Calculated properties

crystal, symmetry, experiment, functional, V/N [A^3/atom]
Th2MnN3, C2/m, -, DFT (PBEsol), 13.9
PtPdAu2, P2/m, -, EAM (force field), 15.8
rutile SnO2, P42/mnm, volume 11.92 Å³/atom (diffraction), DFT-LDA, 12.2
Ag4CrSnO6, P6322, -, PBE+U, 14.3
WAsBr, P-6m2, -, PBE+D3(BJ), 19.2
Pt2PbSi, Pmc21, -, PET-MAD-S 1.6 (machine-learned potential), 19.7
Ba2LaNbO6, Fm-3m, "Ba2LaNbO6 (C2/m): volume 15.61 Å³/atom (300 K, diffraction)", DFT (PBE), 16.7
hexagonal Gd2O3, P-3m1, Gd2O3 (Ia-3): volume 15.70 Å³/atom (diffraction), PET-OMat-S (machine-learned potential), 14.5